Calculated properties

S₂TaTe₂W (Cm) | rev-vdW-DF2 | D(E) averaged from about 0.2 eV below to about 0.2 eV above E_F: 0.683 states/eV per atom
cassiterite (stannic oxide), (100) surface, 4.8 Å thick film | r2SCAN | IP: 8.41 eV [expt.: SnO2 (rutile, P42/mnm): ionisation energy = 8.5 eV]
AgLi₂P (P6₃/mmc), (0001) surface, 7.7 Å thick film | PET-OMAD-S (machine-learned potential) | E_surf: 0.44 J/m2
InGa4AlN6 (P3) | PET-OMAD-S (machine-learned potential) | atomic volume: 11.8 Å^3/atom
Al₄CuRu (R3̄m) | r2SCAN | atomic volume: 16.3 Å^3/atom
Bi₂EuMg₂ (P3̄m1), (0001) surface, 15.3 Å thick film | r²SCAN+D4 | IP: 2.99 eV
tetragonal caesium bifluoride, (100) surface, 15.3 Å thick film | HSE06@PBE | conduction band minimum below the vacuum level: 0.85 eV
rock-salt tin monotelluride | r2SCAN | isotropic aggregate V_P: 3.665 km/s | speed of sound (shear waves, polycrystal): 2.203 km/s | Θ_D (elastic): 227.8 K [expt.: longitudinal speed of sound = 3.23 km/s (298 K), transverse speed of sound = 1838 m/s, Debye temperature = 132 K (cubic)]
GeN₄Si₂ (P2₁/m), (010) surface, 4.4 Å thick film | PBE | conduction band minimum below the vacuum level: 5.24 eV
indium zinc sulfide (ZnIn₂S₄), neutral indium vacancy (V_In) (4-fold site) in a sheet, 28-atom host supercell | LDA | vertical height h between the lowest and highest atoms: 9.162 angstrom | mean outward relaxation of the nearest neighbours around the defect: -0.383 angstrom | maximum host-atom displacement Δr_max: 0.609 angstrom
HfTiSi2 (Pmn21), (100) surface, 7.4 Å film | optB88-vdW | work function φ: 4.01 eV
magnesia (MgO) (Fm3̄m) | PBE+D3 | atomic volume: 9.5 Å^3/atom [expt.: volume = 9.33 Å³/atom (diffraction)]
ordered GeS₁.₄Se₀.₆ (P3m1), antimony replacing selenium (Sb_Se) (site 2 of 3), 1-in-12 replacement | r²SCAN+D3(BJ)-ATM (remark: doubtful: it includes the strain energy of another functional's geometry) | substitutional energy: 0.54 eV
Mg6P3BrCl2 (R32) | revPBE | theoretical band-gap energy: 1.24 eV
ordered Ge₀.₂₅Si₀.₇₅ (R3m), neutral silicon vacancy (V_Si) (site 3 of 6), 32-atom host supercell | PBEsol (remark: doubtful: the cell, or its vacuum, may be too small for this result) | mean outward relaxation of the nearest neighbours around the defect: 0.184 angstrom | maximum host-atom displacement Δr_max: 0.846 angstrom
Co₂Si₂Th (I4/mmm) | MACE-MPA-0 (machine-learned potential) | lowest ω_opt(Γ) (< 0 if imaginary): 118.8 1/cm
B2 cobalt monosilicide, (110) surface, 9.8 Å thick film | PBE (remark: doubtful) | magnetization M: 0.22 μB/atom
1T-tantalum(IV) sulfide, two-dimensional structure, 4 monolayers | LDA | work function φ: 5.35 eV [expt.: TaS2 (P-3m1): work function = 5.2 eV]
brizziite (sodium antimonate), (112̄0) surface, 10.7 Å thick film | rSCAN (remark: doubtful: it includes the strain energy of another functional's geometry) | E_surf: 1.25 J/m2
SrCaTi2O6 (I-42m), Na substituting for Ca, 1 in 4 | r²SCAN+D3(BJ) | theoretical maximum gap around the Fermi energy: 2.542 eV | theoretical HOMO-LUMO gap: 0.000 eV
BiLi₂NbO₆ (R3̄), (112̄0) surface, 10.4 Å thick film | PBEsol | E_surf: 1.01 J/m2
Bi3SbSe2Te4, neutral Te vacancy (next to 1 Bi and 2 Sb) in a sheet, 20-atom cell | PBE+D3(BJ) | theoretical maximum gap around the Fermi energy: 0.411 eV | theoretical HOMO-LUMO gap: 0.399 eV
bcc iron (Im3̄m), (001) surface, 7.1 Å thick film | r2SCAN | magnetization M: 2.85 μB/atom
AgCuIn₂Se₄ (I4̄) | PBE | cell parameter a: 6.009 angstrom | c lattice constant: 12.03 angstrom
YSc2N3 (P-3m1), neutral H interstitial, 24-atom cell, from the pure elements | PBE (remark: doubtful: it includes the strain energy of another functional's geometry) | formation energy: 0.75 eV
rutile zinc difluoride (P4₂/mnm), (001) surface, 7.9 Å thick film | PBE | conduction band minimum below the vacuum level: 4.18 eV
CaH₃Ni (Pm3̄m), strontium replacing calcium (Sr_Ca), 1-in-8 replacement | r2SCAN (remark: doubtful: it includes the strain energy of another functional's geometry) | substitutional energy: 0.42 eV
NbWMo2S8 (Pmm2) | GFN1-xTB (tight binding) | atomic volume: 17.1 Å^3/atom
Ge₂HfO₈Zr (C2), indium replacing germanium (In_Ge) (site 1 of 2), 1-in-4 replacement | r2SCAN | theoretical maximum gap around the Fermi energy: 4.615 eV | theoretical HOMO-LUMO gap: 0.000 eV
AsBeGeP (R3m), (112̄0) surface, 3.8 Å thick film | PBE | conduction band minimum below the vacuum level: 4.37 eV
ordered W₀.₅Mo₀.₅Si₂, slab model of the (010) surface, ~8 Å slab cut parallel to {001} of the tetragonal parent structure, with Al occupying the outermost Si sites | PBEsol | work function φ: 3.34 eV
GeSSeSn (Pmc2₁), two-dimensional structure, layer count 1 | rev-vdW-DF2 | m_h* (harmonic average over directions): 0.338 m_e